First-principles data

TiMn2 Laves phase was studied in GGA-PBE, where its electronic DOS in a window of about ±0.4 eV centered on the Fermi energy equals 1.334 states/eV per atom.

Ca2InTaO6 [No. 123] was studied in GGA-PBE, where its ΔEf equals -2.46 eV per atom.

Within HSE06@PBE, ZnSiO3 [C2/m] is found to have a calculated energy band gap of 4.50 eV.

As measured, HfSi2 (Cmcm) has a volume of 16.23 Å³/atom (diffraction). Within GGA-PBEsol, HfSi2 (hafnium disilicide) [No. 225] is found to have a mean atomic volume of 19.7 Å³/atom.

W4MoCAs4 [No. 156] was studied in GGA-PBE, where its electronic DOS in a window of about ±0.2 eV centered on the Fermi energy equals 0.488 states/eV per atom.

Within rVV10, Mo3ReS6Se2 [Cm] (+1.5% shear strain between [100] and [010]) is found to have an electronic DOS in a window of about ±0.4 eV centered on the Fermi energy of 0.289 states/eV per atom, a strain energy per atom of 0.232 meV atom⁻¹ and a shear stress component of 0.255 GPa.

Within GGA-PBE, GeSi7C8 [R3m] (-0.8% biaxial strain in the (0001) plane) is found to have a mean atomic volume of 10.6 Å³/atom.

NbPt2Se6 [No. 12] was studied in PBE+D3(BJ), where its electronic DOS in a window of about ±0.2 eV centered on the Fermi energy equals 0.611 states/eV per atom.

Ta2TiC2 [No. 166] was studied in LDA (remark: doubtful: it includes the strain energy of another functional's geometry), where its ΔEf equals -0.85 eV per atom.

Experimentally, unstrained MgAl2S4 (Pnma) has a band gap of 4.14 eV (single crystal, 300 K, optical energy gap). Within GGA-PBEsol, spinel magnesium thioaluminate (+1% biaxial strain in (001), no Poisson relaxation) is found to have a calculated energy band gap of 2.38 eV.

Zn2Al3 [C2/m] (+2% biaxial strain in the (100) plane) was studied in MACE-MPA-0 (machine-learned potential), where its strain energy per atom equals 2.089 meV atom⁻¹ and its average in-plane stress (σxx + σyy)/2 (tensile > 0) equals 1.067 GPa.

Within GGA-PBEsol, ordered Si0.5Sn0.5 [No. 44] is found to have a crystallographic density Dx of 4.552 g cm⁻³, an average distance from each atom to its closest neighbor of 2.537 angstrom, a unit-cell parameter a of 4.198 angstrom, a lattice parameter b of 4.249 angstrom, a unit cell dimension c of 18.01 angstrom and a mean bond length between the Sn site and its 4 nearest neighbours of 2.649 angstrom.

WMoO6 [Amm2] was studied in GW (G₀W₀@PBE), where its calculated lowest direct bandgap equals 2.418 eV.

TeSe [No. 186] was studied in SevenNet-0 (machine-learned potential) (remark: doubtful: it relaxed to a cell whose proportions differ from the given one's by over 8%), where its ΔEf equals 0.11 eV per atom.

Ge2BiGaTe5 [P3m1] (+3% uniaxial strain along [1-100]) was studied in rev-vdW-DF2, where its mean atomic volume equals 29.6 Å³/atom.

GaAl3O6 [R3] was studied in LDA, where its mean atomic volume equals 8.6 Å³/atom.

Co2Ag [No. 123] was studied in MACE-MPA-0 (machine-learned potential), where its ΔEf equals 1.14 eV per atom.

In the lab, SnS1.25Se0.75 (alloy, P-3m1) at ambient pressure shows an optical gap of 1.71 eV (300 K, piezoreflectance). ordered SnS1.25Se0.75 [No. 8] (pressure: 4 GPa) was studied in LDA (remark: doubtful: the gap is so narrow that the bands may be crossed or inverted), where its calculated energy band gap equals 0.12 eV.

Within rSCAN, MoNiSi [F-43m] is found to have a magnetic moment of 0.62 μB/atom.

Within GGA-PBE, Fe3Ni3AsP2 [No. 6] is found to have a crystallographic density Dx of 7.698 g cm⁻³, an average distance from each atom to its closest neighbor of 2.272 angstrom, a unit-cell parameter a of 5.875 angstrom, a lattice parameter b of 3.400 angstrom, a unit cell dimension c of 5.950 angstrom and a β (conventional cell) of 119.3 degrees.

CsLuZr2O6 [No. 38] (pressure: 1.5 GPa) was studied in revTPSS, where its me* equals 1.13 m₀.

Within WC, CoPt3GeSi3 [No. 6] (biaxial ε∥ = +2%, (010) plane) is found to have an electronic DOS in a window of about ±0.2 eV centered on the Fermi energy of 0.306 states/eV per atom.

Measurements on unstrained Cu2CoSiS4 (I-42m) find a volume of 17.87 Å³/atom (diffraction). Within r²SCAN, Cu2CoSiS4 [No. 121] (biaxial ε∥ = -0.8%, (001) plane) is found to have a mean atomic volume of 17.4 Å³/atom.

ScHfCo2 [Pm-3m] was studied in GGA-PBE, where its mean atomic volume equals 15.6 Å³/atom.

Within r²SCAN, Ta2CS [No. 166] (biaxial ε∥ = -3.6%, (10-10) plane) is found to have an electronic DOS in a window of about ±0.2 eV centered on the Fermi energy of 0.389 states/eV per atom, a mean magnitude of the group velocity on the Fermi surface of 5.402 10⁵ m/s, a strain energy per atom of 48.31 meV atom⁻¹ and an average in-plane stress (σxx + σyy)/2 (tensile > 0) of -15.93 GPa.

WMo5 [No. 12] (biaxial ε∥ = +3%, (100) plane) was studied in MACE-MPA-0 (machine-learned potential), where its mean atomic volume equals 16.2 Å³/atom.

When VZn3 (Pm-3m) is measured, the volume is 14.24 Å³/atom (diffraction). VZn3 [Pm-3m] was studied in GGA-PBE, where its mean atomic volume equals 14.0 Å³/atom.

ordered Zr0.5Ti0.5S2 [No. 164] (biaxial ε∥ = +3%, (0001) plane) was studied in SevenNet-0+D3(BJ) (machine-learned potential) (remark: without LO-TO splitting), where its highest phonon wavenumber at q = 0 (without LO–TO splitting) equals 328 cm⁻¹.

Within GGA-PBEsol, a two-dimensional structure of ordered Sn0.5Ge0.5Bi2Te4 is found to have an E_vac − E_CBM of 4.44 eV.

KBaI3 [No. 62] was studied in PET-OMat-S+D3(BJ) (machine-learned potential), where its ΔEf equals -1.93 eV per atom.

ordered Cd0.5Zn0.5O [No. 26] (biaxial ε∥ = +1.5%, (010) plane) was studied in GGA-PBEsol, where its maximum first-shell bond length around cadmium equals 2.223 angstrom and its ε⊥ (normal to the (010) plane) equals -1.934 %.

Within GGA-PBE, ordered KTa0.5Nb0.5O3 [No. 123] is found to have a mean atomic volume of 13.1 Å³/atom.